Computed values

| Crystal | Symmetry | Case | Theory | Remark | Result | expt. |
|---|---|---|---|---|---|---|
| BaTiS₄ | C2/c, no. 15 | - | HSE06 | - | lattice constant a 7.014 Å; b 16.83 Å; c-axis lattice parameter 5.674 Å; density 3.122 g/cm3; average distance from each atom to its closest neighbor 2.315 Å; β angle of the conventional unit cell 95.50 deg | - |
| W₃B₄ | Immm, no. 71 | - | r²SCAN+rVV10 | - | E_f -0.26 eV per atom | - |
| TlNiInF₆ | P312, no. 149 | fixed TlNiGaF₆ cell | SCAN+rVV10 | - | largest atomic spin magnetic moment 1.742 μ_B | - |
| Ag₅Au₂ | C2/m, no. 12 | +2% (100) biaxial strain | WC | - | density of states within about 0.2 eV of the Fermi energy 0.267 states/eV per atom | - |
| SnZnO₂ | P2₁/m, no. 11 | P = 5 GPa | rev-vdW-DF2 | - | mean atomic volume 14.0 Å^3/atom | - |
| TiHf2S5Se | Cm | - | TM | - | hole conductivity effective mass (directional harmonic mean) 0.295 mₑ | - |
| discandium trisulfide | Fddd, no. 70 | +1.6% [001] uniaxial strain | LC-ωPBE | - | calculated VBM–CBM gap 6.70 eV | unstrained Sc2S3 (Fddd): band gap = 2.53 eV (powder, diffuse reflection spectroscopy) |
| Ru2Co3Pd2 | C2/m | - | r2SCAN | - | density of states within about 0.2 eV of the Fermi energy 1.016 states/eV per atom; spin polarisation of the electronic states near the Fermi level -29.01 %; largest atomic spin magnetic moment 2.040 μ_B | - |
| Co₃Mn₂Al₂Ni | P4̄m2, no. 115 | - | PET-OMat-S (machine-learned potential) | - | mean atomic volume 11.7 Å^3/atom | - |
| Mg₂AuInS₄ | I4̄2m, no. 121 | +2% (001) biaxial strain | PBEsol | - | electron effective mass m* 0.16 mₑ | - |
| LaBiIn2O6 | Pmn21 | - | PBEsol | - | median optical transition energy 6.336 eV | - |
| LuTi₃C₃ | Cc, no. 9 | - | AM05 | doubtful: it includes the strain energy of another functional's geometry | E_f -0.57 eV per atom | - |
| Co₃PtPd | R3m, no. 160 | non-spin-polarized | r²SCAN-L | - | density of states within about 0.4 eV of the Fermi energy 2.240 states/eV per atom | - |
| CaAu4In2 | I4/mmm | - | PET-OMAD-S (machine-learned potential) | - | B0 92 GPa | - |
| magnesium indium selenide | P4̄2m, no. 111 | - | mBEEF | doubtful: it includes the strain energy of another functional's geometry | E_f -0.83 eV per atom | - |
| Na₂LiAu₃C₆ | R32, no. 155 | - | r2SCAN | - | calculated VBM–CBM gap 1.92 eV | - |
| InGaO₃ | P6₁, no. 169 | -2% [0001] uniaxial strain | r2SCAN | - | electron effective mass m* 0.33 mₑ | - |
| Ba₃Sc₄O₉ | R3̄, no. 148 | -1% (0001) biaxial strain | HSE06+BSE | - | refractive index n at 589 nm with electron-hole interaction 2.173 | - |
| FePtSi | P6₃/mmc, no. 194 | - | rev-vdW-DF2 | - | net magnetization 0.79 μ_B/atom | - |
| GaInPAs | P2221 | - | PBEsol0 | doubtful: it includes the strain energy of another functional's geometry | ΔE relative to the Pmm2 configuration -0.290 meV atom⁻¹ | - |
| In₃GaTeSe₂S | P2/m, no. 10 | [100], [010] shear strain component = +1.5% | MACE-MPA-0+D3(BJ) (machine-learned potential) | - | E_strained − E_unstrained 0.391 meV atom⁻¹; τ 0.290 GPa | - |
| Sn3Si13 | R3m | - | r2SCAN | - | lattice constant a 3.992 Å; c-axis lattice parameter 78.60 Å; density 3.312 g/cm3; average distance from each atom to its closest neighbor 2.393 Å | - |
| NaFeP | P4/nmm, no. 129 | - | vdW-DF-cx | - | second-order elastic constant C33 60.42 GPa; second-order elastic constant C44 34.06 GPa; Voigt-Reuss-Hill Poisson ratio ν_VRH 0.208; aggregate compressional wave velocity VP 5.452 km s⁻¹; vt (polycrystal) 3.308 km s⁻¹; elastic Debye temperature θD 432.4 K | - |
| Ag₂ZnGa₂S₅ | Cm, no. 8 | - | r2SCAN | - | average distance from the Ga site to its 4 nearest neighbors 2.298 Å | - |
| Y5ScNi2Zn4 | C2/m | +3% biaxial strain in the (001) plane, other dimensions held | PBEsol | - | density of states within about 0.4 eV of the Fermi energy 0.748 states/eV per atom; E_strained − E_unstrained 18.53 meV atom⁻¹; mean in-plane normal stress in the tension-positive convention 4.623 GPa | - |
| anatase titanium(IV) oxide | I4₁/amd, no. 141 | -3% biaxial strain parallel to (001), zero out-of-plane strain | PBEsol | - | average distance from each atom to its closest neighbor 1.876 Å; shortest Ti nearest-neighbour distance 1.876 Å; maximum first-shell bond length around titanium 1.977 Å | - |
| nickel diselenide | Pa3̄, no. 205 | - | HSE06 | - | density of states within about 0.4 eV of the Fermi energy 0.511 states/eV per atom | - |
| MgTaCo4Ga2 | P4/mmm | - | PBEsol+SOC | - | density of states within about 0.2 eV of the Fermi energy 0.628 states/eV per atom; largest atomic spin magnetic moment 0.308 μ_B; largest single-atom μ_orb (magnitude) 0.014 μ_B | - |
| Sn₂Si₁₁C | Imm2, no. 44 | - | PET-OMat-S (machine-learned potential) | - | B0 81 GPa | - |
| KLiNb2S6 | R3 | - | PBEsol | - | lowest zone-centre optic mode frequency (negative when imaginary) 63.63 cm⁻¹ | - |
| MoRu6Co3 | P3m1 | +1% biaxial strain in the (10-10) plane | r2SCAN | - | density of states within about 0.2 eV of the Fermi energy 0.875 states/eV per atom; spin polarisation of the electronic states near the Fermi level -21.26 %; largest atomic spin magnetic moment 1.966 μ_B; E_strained − E_unstrained 3.743 meV atom⁻¹; mean in-plane normal stress in the tension-positive convention 4.573 GPa | - |
| Ta₄TiV₃Fe₄ | P2/m, no. 10 | - | PBEsol | - | calculated VBM–CBM gap 0.00 eV | - |